{"formula": "ReP2", "sg": "P6_3/mmc", "experiment": "ReP2 (cubic): density 8.83 g/cm³", "xc": "GGA-PBEsol", "theoretical density [g/cm3]": 8.916, "average nearest-neighbor distance [angstrom]": 2.408, "unit-cell parameter a [angstrom]": 3.762, "cell parameter along the c axis [angstrom]": 7.541, "P-site bond length averaged over the 3 nearest neighbours [angstrom]": 2.442}
{"formula": "TaTiSi", "sg": "P3m1", "xc": "GGA-PBEsol", "ΔHf [eV per atom]": -0.1}
{"formula": "PbTe", "sg": "Fm-3m", "case": "on the lattice of BaTe", "experiment": "unstrained PbTe (NaCl type, Fm-3m): bulk modulus 41.1 GPa (single crystal, 298 K, ultrasonic)", "xc": "PET-OMAD-S (machine-learned potential)", "bulk elastic modulus [GPa]": 14}
{"formula": "AlAg3", "sg": "Pm-3m", "xc": "PET-OMAD-S (machine-learned potential)", "bulk elastic modulus [GPa]": 106}
{"formula": "InAl2As3", "sg": "P3m1", "xc": "GGA-PBEsol", "second-order elastic constant C33 [GPa]": 128.0, "second-order elastic constant C44 [GPa]": 30.09, "Hill-averaged Poisson ratio": 0.278, "Vickers hardness HV from an empirical formula [GPa]": 5.189, "longitudinal sound speed in the polycrystalline material [km s⁻¹]": 5.027, "transverse acoustic velocity vT in polycrystalline form [km s⁻¹]": 2.786}
{"formula": "zinc-blende ZnS", "sg": "F-43m", "case": "at p = 3 GPa", "experiment": "ZnS (cubic ZnS type, F-43m) at ambient pressure: bulk modulus 76 GPa (mean cation polyhedral modulus, equals crystal's by symmetry)", "xc": "GGA-PBEsol", "bulk elastic modulus [GPa]": 93}
{"formula": "ordered Ga0.5Al0.5As", "sg": "P3m1", "case": "at p = 2 GPa", "xc": "PET-OMat-S+D3(BJ) (machine-learned potential)", "atomic volume [Å^3/atom]": 22}
{"formula": "antifluorite lithium selenide", "experiment": "volume 18.05 Å³/atom (diffraction)", "xc": "GGA-PBEsol", "atomic volume [Å^3/atom]": 18}